DFT results

formula; symmetry; case; functional; volume per atom [Å³ per atom]; experimental value
Hg2SeTe; P-4m2; -3% uniaxial strain along [001]; LDA; 30.8; -
zinc silicate; I-42d; +2.4% uniaxial strain along [001]; PBE; 11.7; unstrained Zn2SiO4 (R-3): volume 12.46 Å³/atom (diffraction)
Sn4Ge9Si3; Cm; -; PBE; 26.0; -
Au4Co4YLaAs4; Pm; -; PBEsol; 16.7; -